First-principles data

Calculations on AsAuTe4 (C2/m) (uniaxially strained by -1.5% along [100]) with PBEsol yield an average volume per atom of 26 Å^3/atom. With PBEsol, we obtain for MoNi2 (Fd-3m) a calculated E_gap of 0.0 eV. Calculations on GeI2Sr4Te (P2/m) with r²SCAN (remark: without LO-TO splitting) yield a top zone-centre optical mode of 165 cm^-1. With SevenNet-l3i5 (machine-learned potential), we obtain for AgAu2CaZn2 (P-3m1) a lowest zone-center optical phonon frequency (negative if imaginary) of 44.65 cm^-1. With SevenNet-l3i5+D3(BJ) (machine-learned potential), we obtain for GeMgO6Te (P312) an elastic stiffness coefficient c44 of 53.47 GPa, a ν (Hill average) of 0.265, a polycrystalline longitudinal sound velocity of 6.290 km s⁻¹, an aggregate shear-wave velocity V_S of 3.558 km s⁻¹ and a θ_D^el of 529.6 K. With r²SCAN, we obtain for In2PtSc3 (P4/mmm) an average volume per atom of 21 Å^3/atom. Calculations on zinc-blende InSb (F-43m) with PET-MAD-S 1.6+D3(BJ) (machine-learned potential) yield an average volume per atom of 34 Å^3/atom. In experiments on it, the volume is 33.85 Å³/atom (diffraction). Calculations on GaHg2NaS4 (I-42m) with PET-OMat-S (machine-learned potential) yield a bulk elastic modulus of 44 GPa. With rVV10, we obtain for HfSnPt2Se8 (P2/m) (+2.4% uniaxial strain along [100], other dimensions held) (remark: without LO-TO splitting) a top zone-centre optical mode of 213 cm^-1. With PBEsol, we obtain for Mg2Zn3STe4 (R3m) (remark: doubtful) an orientationally averaged electronic relative permittivity ε_r,∞ of 7.328 and a direction-averaged n(0) of 2.707. Calculations on MgTa2O6 (P42/mnm) (+1.6% uniaxial strain along [110], other dimensions held) with MACE-MPA-0+D3(BJ) (machine-learned potential) yield a lowest zone-center optical phonon frequency (negative if imaginary) of 11.22 cm^-1. With MACE-MPA-0 (machine-learned potential), we obtain for CrAg8 (I4/mmm) a bulk elastic modulus of 87 GPa. With vdW-DF2, we obtain for As4Ca2HfZr (P2/m) an average volume per atom of 25 Å^3/atom. With PBEsol, we obtain for Sc2AgF8 (C2/m) a formation energy of -3.1 eV/atom. With r²SCAN, we obtain for L12-ordered AgCu3 an intrinsic resistivity at 300 K of 3 micro-ohm cm. With LDA, we obtain for O5SeTi3 (P31m) a hole effective mass (harmonic mean over directions) of 1.449 m_e. With r²SCAN, we obtain for GeTiZr (P4/nmm) a phonon-limited in-plane resistivity ρ_ab at 300 K of 26.73 micro-ohm cm, a phonon-limited electrical resistivity ρ_c at 300 K of 126.4 micro-ohm cm, an electron-phonon interaction constant lambda of 0.412 and an electron mean free path at 300 K of 3.721 nm. Calculations on Mg6LaZr (P4/mmm) with PET-OMat-S (machine-learned potential) yield an average volume per atom of 24 Å^3/atom. Calculations on Al3Ga3Ni4V2 (I4/mmm) with PBEsol yield a bulk elastic modulus of 170 GPa. With HSEsol, we obtain for FeSi2 (Fm-3m) (-0.5% biaxial strain in the (111) plane) an average volume per atom of 12 Å^3/atom. When unstrained FeSi2 (P4/mmm) is measured, the volume is 12.88 Å³/atom (diffraction). Calculations on CuInSb (P3m1) with WC yield a near-Fermi-level density of states (DOS, window half-width ≈ 0.2 eV) of 0.427 states/eV per atom and an average band velocity magnitude at E_F of 10.31 10⁵ m/s. With HSE06, we obtain for Al3Cu4Ti (I4/mmm) (remark: doubtful: it relaxed to a cell whose proportions differ from the given one's by over 8%) a lowest zone-center optical phonon frequency (negative if imaginary) of 94.47 cm^-1. With HSE06+D3(BJ), we obtain for AsSSbSe2 (C2/m) an average volume per atom of 23 Å^3/atom. With r²SCAN, we obtain for SnGe4Si (P3m1) a formation energy of 0.1 eV/atom. Calculations on B2 LuZn (Pm-3m) with r²SCAN yield a crystallographic density D_x of 9.635 g cm⁻³, a mean nearest-neighbour distance of 2.996 Å, a lattice parameter along the a axis of 3.460 Å and an average nearest-neighbor distance at the 8-coordinate Lu site of 2.996 Å. Experiment gives LuZn (Pm-3m) a = 3.491 Å (diffraction). With r²SCAN, we obtain for AuO2Sr (P4/mmm) a bulk elastic modulus of 111 GPa. Calculations on Ir3Ni5Ta4 (C2/m) with BEEF-vdW yield a formation energy of -0.3 eV/atom. With r²SCAN, we obtain for CHf3N3Nb (Immm) an electron-phonon interaction constant lambda of 0.975 and an electron mean free path at 300 K of 3.860 nm. Calculations on Ag3Cl6CuNa2 (C2) with PBEsol (remark: doubtful: the cell and its end members may not have kept one structure) yield a formation energy referenced to the P-4m2 phases of CuAgCl2 and NaAgCl2 of -1.542 meV per atom. With HSE06, we obtain for Hg4SiGe3Se4 (Cm) (remark: doubtful: it includes the strain energy of another functional's geometry) a formation energy referenced to the Pmn21 phases of HgGeSe and HgSiSe of 7.871 meV per atom. Calculations on CuGaZr4 (I422) with r²SCAN yield an intrinsic resistivity at 300 K of 99 micro-ohm cm. With r²SCAN, we obtain for barium plumbate (BaPbO3) (C2/m) (remark: without LO-TO splitting) a top zone-centre optical mode of 549 cm^-1.